First-principles data

With r2SCAN+rVV10, we obtain for ZnTe (P6422) a G of 31 GPa and a Young's modulus of 80 GPa. As measured, ZnTe (F-43m) has a shear modulus of 23.4 GPa and a Young's modulus of 61.3 GPa (bulk sample, nanoindentation).

Calculations on BONH2 (Cc) with QSGW with the vertex yield a vertex-corrected QSGW band gap of 9.54 eV and a minimum direct band gap from QSGW with vertex corrections of 9.54 eV.

With a photodiode's simulation (drift-diffusion, with HSE06's gap and AMSET on r2SCAN's bands), we obtain for BiCdO3 (R3) (wavelength: 430, thickness: 400, diameter: 20, bias: 0.8, gap: HSE06, bands: semilocal) a photodiode cut-off frequency of 9.38 GHz, a QE at 430 nm of 95 %, a bandwidth × quantum efficiency of 8.90 GHz and a photocurrent density at saturation of 3361.4 A/cm².

With PBEsol, we obtain for Mg3Al8Si3P14 (Pm) a calculated density of 2.32 g/cm3 and a decomposition energy (negative if stable) of 11 meV/atom.

With strained cells' stresses (r2SCAN+rVV10), we obtain for GeAsTe3 (R-3) (temperature: 600, bands: hse06, carriers: holes, doping: 19) an AMSET input longitudinal modulus of 50 GPa.

Calculations on CaLaO2 (I41/amd) with r2SCAN yield a lowest plasma energy Ep over electric-field directions of 4.42 eV, a second-highest principal plasma energy divided by the highest of 1, a fraction of incident solar radiation absorbed by a flat surface of 35 %, a luminous transmittance in daylight (10 nm film) of 91 %, a −ε1/ε2 at 633 nm of 4.15 and a power reflection coefficient at 633 nm of 82 %.

Calculations on the (011) surface plane of lutetium titanium tantalum oxide LuTiTaO6 (P2_1/c) with r2SCAN yield an E_surf of 1.24 J m-2.

Calculations on CdIn2GeN4 (I-42m) with r2SCAN yield a frequency increase Δω of the highest Raman mode on a linear contraction of 1% of 28.6 cm-1.